Simulation summary

Calculations on triclinic C₈H₇ClO₂Ru [P1̄, no. 2] with GW (G0W0@r2SCAN) yield a calculated lowest direct band-gap energy E_dir of 5.154 eV.
With HSE06, we obtain for rhombohedral In₆GaN₇ [R3, no. 146] (+2.4% strain along [11̄00], no Poisson relaxation) a calculated lowest direct band-gap energy E_dir of 0.600 eV.
Calculations on Cs2Zn2AsP [P-6m2] with LDA yield a calculated lowest direct band-gap energy E_dir of 0.229 eV.
With HSE06@PBE, we obtain for trigonal Na₃Cl₂Br [P3̄m1, no. 164] a calculated lowest direct band-gap energy E_dir of 5.452 eV.
Calculations on Na2SrSnSe4 [I-42m] with HSE06 yield a calculated lowest direct band-gap energy E_dir of 2.931 eV.
With HSE06, we obtain for InAl4P4Sb [Imm2] a calculated lowest direct band-gap energy E_dir of 1.128 eV.
Calculations on AlSe [P63mc] with LDA yield a calculated lowest direct band-gap energy E_dir of 2.022 eV.
With DSH, we obtain for NaGaAsH [P63mc] (on the lattice of NaGaPH) a calculated lowest direct band-gap energy E_dir of 3.148 eV and a median optical transition energy of 5.739 eV.
Calculations on tetragonal Cd₂SeO [P4̄m2, no. 115] with HISS yield a calculated lowest direct band-gap energy E_dir of 1.372 eV, a modulus of rigidity (Hill average) of 18.89 GPa, a Hill-averaged Young's modulus of 52.34 GPa, an elastic constant C11 of 122.5 GPa, an elastic constant C12 of 71.45 GPa and an elastic constant C13 of 67.84 GPa.
With B3LYP, we obtain for monoclinic PbH₃BCl₅NSi [P2₁/m, no. 11] a calculated lowest direct band-gap energy E_dir of 6.275 eV.
With r2SCAN, we obtain for monoclinic Cs₂CaZn₂S₄ [C2/m, no. 12] a calculated lowest direct band-gap energy E_dir of 3.091 eV.
Calculations on trigonal ordered ZnS₀.₅Se₀.₂₅Te₀.₂₅ [P3m1, no. 156] (-1% axial strain in the [0001] direction) with HSE06@PBE yield a calculated lowest direct band-gap energy E_dir of 1.183 eV.
With HSE06, we obtain for triclinic InScBrI₃ [P1, no. 1] a calculated lowest direct band-gap energy E_dir of 2.992 eV.
Calculations on triclinic NbV₃O₁₀ [P1, no. 1] (under 6 GPa pressure) with HSE06 yield a calculated lowest direct band-gap energy E_dir of 2.979 eV.
With TPSSh, we obtain for BiZnPTe [R-3m] (+1% biaxial strain in the (0001) plane) a calculated lowest direct band-gap energy E_dir of 0.889 eV.
With rVV10, we obtain for tetragonal xenon(IV) fluoride [I4/m, no. 87] (under 2 GPa pressure) a calculated lowest direct band-gap energy E_dir of 2.867 eV.
With r2SCAN+rVV10, we obtain for MgV2O6 [P-31m] a calculated lowest direct band-gap energy E_dir of 1.849 eV.
Calculations on rhombohedral MgAl₁₀O₁₆ [R3m, no. 160] (-1.6% axial strain in the [11̄00] direction) with PBE0 yield a calculated lowest direct band-gap energy E_dir of 7.505 eV.
With HSE06, we obtain for tetragonal Ag₆GeSO₈ [I4₁/amd, no. 141] (-1% equibiaxial strain in (001)) a calculated lowest direct band-gap energy E_dir of 0.822 eV.
Calculations on monoclinic ordered BeSnP₁.₅As₀.₅ [C2, no. 5] with HSE06 yield a calculated lowest direct band-gap energy E_dir of 1.624 eV and a hole effective mass m_h* harmonically averaged over directions of 0.241 m_e.
With PBEsol, we obtain for trigonal NaAgBaFeV₂O₈ [P3m1, no. 156] a calculated lowest direct band-gap energy E_dir of 0.913 eV.
Calculations on orthorhombic ordered Si₀.₇₅Ge₀.₂₅O₂ [Immm, no. 71] with HSE06 yield a calculated lowest direct band-gap energy E_dir of 6.084 eV.
With HSE06, we obtain for triclinic Na₃Cu₃P₂S₈ [P1, no. 1] a calculated lowest direct band-gap energy E_dir of 3.408 eV.
With rVV10, we obtain for triclinic C₆H₂B₂Cl₂S₄ [P1̄, no. 2] (under 2 GPa pressure) a calculated lowest direct band-gap energy E_dir of 3.032 eV.
With HSE06, we obtain for orthorhombic BaTl₂O₄ [Cmcm, no. 63] (+1.5% axial strain in the [001] direction) a calculated lowest direct band-gap energy E_dir of 1.309 eV.
Measurements on BN (hexagonal layered, P63/mmc) find a smallest direct gap of 6.36 eV (film, 300 K, photocurrent excitation spectroscopy). With LDA (VWN), we obtain for h-boron nitride (+1.5% axial strain in the [11̄00] direction) a calculated lowest direct band-gap energy E_dir of 3.349 eV.
With BEEF-vdW, we obtain for trigonal ordered Sn₀.₅Si₀.₃₇₅Ge₀.₁₂₅ [P3m1, no. 156] a calculated lowest direct band-gap energy E_dir of 0.147 eV.
Calculations on monoclinic MgSnN₂O₈ [C2/m, no. 12] with DD-PBE0 yield a calculated lowest direct band-gap energy E_dir of 5.171 eV.
Calculations on trigonal HfRuBr₆ [P3̄1m, no. 162] (with the lattice vectors of HfRuI₆) with HSE06 yield a calculated lowest direct band-gap energy E_dir of 2.791 eV.
Calculations on monoclinic TiPt₂Se₄Te₂ [Cm, no. 8] (with the lattice vectors of ZrPt₂Se₄Te₂) with HSE06+D3(BJ) yield a calculated lowest direct band-gap energy E_dir of 0.715 eV.
Calculations on rhombohedral butter of arsenic [R3̄, no. 148] (under 3 GPa pressure) with evGW0@r2SCAN yield a calculated lowest direct band-gap energy E_dir of 5.894 eV.
With HSE06, we obtain for triclinic Mg₃Zn₃S₅Se [P1, no. 1] (-1.2% axial strain in the [100] direction) a calculated lowest direct band-gap energy E_dir of 3.686 eV, an energy relative to the unstrained structure of 0.721 meV per atom and an applied uniaxial stress (σ > 0 for tension) of -0.816 GPa.